With rigid-ion Morse (force field), we obtain for monoclinic Ti2SiO6 in C2, #5 (uniaxial strain ε = -3% along [001]) an energy relative to the unstrained structure of 1.697 meV/atom and a uniaxial normal stress (compression negative) of -1.121 GPa.

Calculations on monoclinic CsRbLi4Cl6 in C2/m, #12 (biaxially strained by +0.5% in the (001) plane) with HSE06@PBE yield a theoretical band gap of 6.4 eV.

Calculations on trigonal ordered MoS0.5Se0.5Te in P3m1, #156 (biaxially strained by -0.75% in the (0001) plane) with HSE06@PBE yield a theoretical direct band gap of 1.084 eV.

With DFT (r2SCAN), we obtain for rock-salt AgBr (under biaxial strain of +1% in the (111) plane, other dimensions fixed) an electron band mass of 0.22 mₑ. When unstrained AgBr (Fm-3m) is measured, the electron mass is 0.29 m_e.

Calculations on tetragonal CsLiZnF4 in P4/mmm, #123 (pressure: 6 GPa) with PBE+D3 yield a hole effective mass mh* harmonically averaged over directions of 1.394 mₑ.

Calculations on monoclinic ordered In0.5GaAl0.5O3 in Cm, #8 (uniaxial strain ε = +2% along [010]) with SevenNet-l3i5 (machine-learned potential) yield an energy relative to the unstrained structure of 3.221 meV/atom and a uniaxial normal stress (compression negative) of 4.454 GPa.

Calculations on monoclinic CdMnS2 in Cm, #8 with rSCAN yield a net spin moment of 0.0 μB per atom.

With DFT-PBEsol, we obtain for orthorhombic RuTaO4 in Cmmm, #65 a formation energy per atom of -2.0 eV per atom.

With SevenNet-l3i5 (machine-learned potential), we obtain for tetragonal HfSiC2 in P-4m2, #115 (remark: doubtful: it relaxed to a cell whose proportions differ from the given one's by over 8%) a bulk modulus K of 146 GPa.

With DFT-PBEsol, we obtain for CuSbOSe in R3m a cell volume per atom of 18 Å³ per atom.

Calculations on Li2SbNbO6 in R-3 with DFT-PBEsol yield a minimum optical phonon frequency ω_min at the Γ point (imaginary modes negative) of 123.1 cm^-1.

With DFT-PBE, we obtain for hexagonal ordered TaAs0.5P0.5 in P-6m2, #187 (P-6m2 ordering, 62% unlike pairs) a cell volume per atom of 17 Å³ per atom.

Calculations on monoclinic ordered Ge1.5Si1.5N4 in Cc, #9 with DFT-PBE yield a cell volume per atom of 12 Å³ per atom.

With PET-OMAD-S (machine-learned potential), we obtain for tetragonal Ca4Bi2O in I4/mmm, #139 a cell volume per atom of 26 Å³ per atom.

Calculations on rhombohedral InGaO3 in R32, #155 with DFT-PBEsol yield a lattice constant a of 5.283 Å, a cell length c of 13.91 Å, a calculated density of 6.891 g/cm³ and an average nearest-neighbor distance ⟨dNN⟩ of 2.031 Å.

Calculations on γ''-NbNi3 in I4/mmm, #139 with DFT (r2SCAN) yield a DOS near EF (about ±0.2 eV) of 0.394 states/eV per atom and a ⟨vF⟩ of 4.248 10⁵ m/s.

With DFT-PBE, we obtain for monoclinic Mg2C2O3Te3 in C2, #5 a minimum optical phonon frequency ω_min at the Γ point (imaginary modes negative) of 11.42 cm^-1.

With DFT-PBEsol, we obtain for Cu2SnWO6 in R-3 a formation energy per atom of -1.4 eV per atom.

With MACE-MPA-0 (machine-learned potential), we obtain for rhombohedral MoTi3Ge4 in R3, #146 an elastic stiffness coefficient c44 of 56.45 GPa.

With HSE06@PBE, we obtain for t-HfO2 (biaxially strained by +4.5% in the (001) plane) a theoretical direct band gap of 5.721 eV. Experimentally, unstrained HfO2 (monoclinic, P21/c) has a smallest direct gap of 5.61 eV (powder, 300 K, diffuse reflectance).

Calculations on orthorhombic Fe3CoNi3 in Imm2, #44 with DFT (r2SCAN) yield a net spin moment of 1.7 μB per atom.

Calculations on FeCoTe2 in Imm2 (+2.4% biaxial strain in the (001) plane, other dimensions held) with DFT-PBEsol yield a net spin moment of 0.4 μB per atom.

With r2SCAN+D3(BJ)-ATM, we obtain for hexagonal Ca3Ag3PAs2 in P-6, #174 (under biaxial strain of +2.4% in the (0001) plane, other dimensions fixed) an energy relative to the unstrained structure of 11.54 meV/atom and a mean biaxial stress (tension positive) of 3.549 GPa.

With PBEsol+D3, we obtain for orthorhombic Cu6InBi in Pmm2, #25 a DOS near EF (about ±0.2 eV) of 0.299 states/eV per atom.

With DFT-PBEsol, we obtain for open-framework Si (Si24) (remark: doubtful) a θD^el of 550.7 K. As measured, Si (phase not stated) has a Debye temperature of 645 K (low-temperature value).

Calculations on AlGa5P6 in Cm (-1% biaxial strain in the (100) plane) with AM05 yield a theoretical band gap of 1.6 eV.

With PBE+U, we obtain for tetragonal ordered SrHf0.5Ti0.5O3 in I4/m, #87 a cell volume per atom of 13 Å³ per atom.

With DFT-PBE, we obtain for α-W (biaxially strained by -1% in the (001) plane) a cell volume per atom of 16 Å³ per atom. Experiment gives unstrained W (Im-3m) a volume of 15.85 Å³/atom (298 K, diffraction).

Calculations on Li3AuH4O4 in Cm with DFT-PBEsol yield a hole effective mass mh* harmonically averaged over directions of 0.461 mₑ.

Calculations on trigonal Bi5SbSe6 in P3m1, #156 (+2.25% shear, axes [1-100] and [0001]) with PBE+D3(BJ) yield an average nearest-neighbor distance ⟨dNN⟩ of 2.912 Å, a d_min(Se–first shell) of 2.813 Å and a first-shell Se bond distance (max.) of 3.094 Å.

With rigid-ion Morse (force field), we obtain for orthorhombic ordered Sn0.5Ge0.5O2 in Cmmm, #65 (+2.4% strain along the [010] axis, no transverse cell relaxation) an energy relative to the unstrained structure of 8.644 meV/atom and a uniaxial normal stress (compression negative) of 10.44 GPa.

Calculations on hexagonal ZrPd6Ge3Si3 in P-6m2, #187 with DFT-PBE yield a formation energy per atom of -0.4 eV per atom.